First-principles data

Compound & Symmetry & measured & Method & Result \\
\hline
monoclinic InBY4Sb6 & Cm & - & r2SCAN & density 5.049 g/cc; mean nearest-neighbour distance 2.755 Å; unit cell dimension a 15.31 Å; lattice parameter b 4.706 Å; unit cell dimension c 11.06 Å; angle β between the conventional lattice vectors a and c 90.77 deg \\
trigonal ordered Ga0.25Al0.75As0.25P0.75 & P3m1 & - & r2SCAN & density 3.138 g/cc; mean nearest-neighbour distance 2.383 Å; unit cell dimension a 3.897 Å; unit cell dimension c 12.82 Å; average distance from the P site to its 4 nearest neighbors 2.380 Å \\
Zn3BeN2O & P4/mmm & - & r2SCAN & density 5.844 g/cc; mean nearest-neighbour distance 1.838 Å; unit cell dimension a 3.074 Å; unit cell dimension c 7.495 Å; d_avg (Zn site to first-shell neighbours) 2.164 Å \\
monoclinic Bi2Te3 & P2_1/m & Bi2Te3 (tetradymite, R-3m): density = 7.73 g/cm³ & r2SCAN & density 7.043 g/cc; mean nearest-neighbour distance 3.045 Å; unit cell dimension a 7.745 Å; lattice parameter b 4.405 Å; unit cell dimension c 11.07 Å; angle β between the conventional lattice vectors a and c 90.09 deg \\
trigonal CsIrS2 & P-3m1 & - & r2SCAN & density 7.093 g/cc; mean nearest-neighbour distance 2.675 Å; unit cell dimension a 3.734 Å; unit cell dimension c 7.548 Å; average distance from the Cs site to its 14 nearest neighbors 3.608 Å \\
tetragonal Hf3NbRu2 & I-4m2 & - & PBEsol & density 13.10 g/cc; mean nearest-neighbour distance 2.798 Å; unit cell dimension a 4.515 Å; unit cell dimension c 20.66 Å; average distance from Hf to its 8 nearest neighbors 2.883 Å; average distance from Nb to its 8 nearest neighbors 2.868 Å \\
tetragonal Hf2Ir & I4/mmm & - & r2SCAN & density 16.32 g/cc; mean nearest-neighbour distance 2.830 Å; unit cell dimension a 3.244 Å; average distance from the Hf site to its 14 nearest neighbors 3.102 Å \\
rhombohedral NaYS2 & R-3m & a = 3.96 Å (X-ray diffraction) & r2SCAN & density 3.226 g/cc; mean nearest-neighbour distance 2.790 Å; unit cell dimension a 3.976 Å; unit cell dimension c 19.86 Å; average distance from the Na site to its 6 nearest neighbors 2.915 Å \\